{"formula": "In4AsSbP2", "sg": "Amm2", "xc": "PBE", "average distance from P to its 4 nearest neighbors [Å]": 2.622}
{"formula": "magnesium germanium nitride", "sg": "P3m1", "case": "(11-20) surface, 4.8 Å thick film", "expt.": "MgGeN2 (Pna21): band gap = 4.28 eV (film, optical transmittance)", "xc": "HSE06@PBE", "calculated lowest direct bandgap [eV]": 2.020}
{"formula": "LaYNb2O8", "sg": "C2", "case": "neutral O monovacancy (site 1 of 4), pure-element reservoirs, 24-atom supercell", "xc": "PBE", "remark": "doubtful: it includes the strain energy of another functional's geometry", "formation energy E_f [eV]": 5.39}
{"formula": "Ir3Te4Se4", "sg": "P-1", "xc": "rev-vdW-DF2", "density of states within about 0.4 eV of the Fermi energy [states/eV per atom]": 0.339}